Calculated properties

At the PET-OMAD-S (machine-learned potential) level, TiN (Fm-3m) (at 9 GPa) shows a compression modulus of 294 GPa. As measured, TiN (rock-salt, Fm-3m) at ambient pressure has a bulk modulus of 318 GPa. According to LDA, rhombohedral graphite (C) (initial space group C2/m) has a compression modulus of 171 GPa. Measurements on C (diamond, Fd-3m) find a bulk modulus of 450 GPa. At the r2SCAN+rVV10 level, orthorhombic Ag2O3Si (Cmcm, No. 63) (remark: doubtful: it relaxed to a cell whose proportions differ from the given one's by over 8%) shows a compression modulus of 88 GPa. According to PBE+D3(BJ), PtS2 (P-3m1) has a compression modulus of 61 GPa. According to PBEsol, cubic hafnium boride HfB (Fm-3m, No. 225) (in the unit cell of HfC) has a compression modulus of 280 GPa. According to PET-OMat-S (machine-learned potential), Ru4GeSi3 (R3) has a compression modulus of 187 GPa. According to GFN1-xTB (tight binding), fcc Ir has a compression modulus of 213 GPa. In experiments on it, the bulk modulus is 355 GPa (fcc, 300 K). At the PET-OMAD-S (machine-learned potential) level, rhombohedral copper titanium tungsten oxide Cu2TiWO6 (R3, No. 146) (remark: doubtful) shows a compression modulus of 220 GPa. According to WC, trigonal ordered Mg0.5Zn0.5O (P3m1, No. 156) has a compression modulus of 131 GPa. According to Tersoff (force field), rhombohedral ordered Si0.5Ge0.5 (R-3m, No. 166) has a compression modulus of 86 GPa. According to PET-MAD-S 1.6 (machine-learned potential), Sn2Pb5Si (P3m1) has a compression modulus of 36 GPa. According to SevenNet-l3i5 (machine-learned potential), orthorhombic ordered Mg0.75Zn0.25F2 (Immm, No. 71) has a compression modulus of 90 GPa. At the MACE-MPA-0 (machine-learned potential) level, tetragonal ordered In0.5Ga0.5N (P4/mmm, No. 123) (in the unit cell of InScN2) shows a compression modulus of 133 GPa. According to MACE-MPA-0 (machine-learned potential), tetragonal Ga3PSb2 (I-4m2, No. 119) (in the unit cell of Ga3AsSb2) has a compression modulus of 46 GPa. According to PET-OMat-S (machine-learned potential), cubic hafnium phosphide Hf3P4 (I-43d, No. 220) has a compression modulus of 131 GPa. According to PW91, ScAlN2 (P4/mmm) has a compression modulus of 216 GPa. At the EAM (force field) level, W (Im-3m) shows a compression modulus of 308 GPa. In the lab, W (Im-3m) shows a bulk modulus of 323 GPa. At the PET-MAD-S 1.6 (machine-learned potential) level, hexagonal As2Hf3PRu3 (P-6, No. 174) shows a compression modulus of 183 GPa. At the PET-MAD-S 1.6+D3(BJ) (machine-learned potential) level, monoclinic ordered MgGe0.5Si0.5N2 (Pc, No. 7) shows a compression modulus of 169 GPa. According to PBEsol, hcp Pd (P63/mmc) has a compression modulus of 202 GPa. Experimentally, Pd (Fm-3m) has a bulk modulus of 180.8 GPa (300 K). According to LDA, rock-salt SnAs (Fm-3m) has a compression modulus of 76 GPa. According to revPBE, bcc Fe (Im-3m, No. 229) has a compression modulus of 177 GPa. Measurements on Fe (Im-3m) find a bulk modulus of 169.8 GPa (bcc). According to PET-MAD-S 1.6 (machine-learned potential), hexagonal lithium titanium oxide Li8TiO6 (P63cm, No. 185) has a compression modulus of 81 GPa. According to PBE, cubic TaCo intermetallic (Pm-3m, No. 221) (remark: not the ground state) has a compression modulus of 212 GPa. At the MACE-MPA-0 (machine-learned potential) level, trigonal barium zirconium hafnium oxide Ba3ZrHf2O9 (P-3m1, No. 164) shows a compression modulus of 156 GPa. According to MACE-MPA-0 (machine-learned potential), rhombohedral ordered ScIn0.5Ga0.5Se3 (R3, No. 146) has a compression modulus of 57 GPa. At the MACE-MPA-0 (machine-learned potential) level, tetragonal AgCuAl2 intermetallic (P4/mmm, No. 123) shows a compression modulus of 98 GPa. At the MACE-MPA-0 (machine-learned potential) level, trigonal ordered Mg0.25Cd0.5Zn0.25O (P3m1, No. 156) shows a compression modulus of 99 GPa. According to SCC-DFTB (tight binding), diamond cubic Si has a compression modulus of 98 GPa. Experimentally, it has a bulk modulus of 99.2 GPa. According to optB88-vdW, cubic perovskite AlO3Y has a compression modulus of 212 GPa. Experiment gives AlO3Y (GdFeO3-type perovskite, Pnma) a bulk modulus of 192 GPa (isothermal, from high-pressure compression). At the PET-MAD-S 1.6 (machine-learned potential) level, hexagonal ClCs4P (P-6m2, No. 187) shows a compression modulus of 13 GPa. According to SevenNet-0 (machine-learned potential), fcc Pt has a compression modulus of 251 GPa. In the lab, Pt (Fm-3m) shows a bulk modulus of 278 GPa.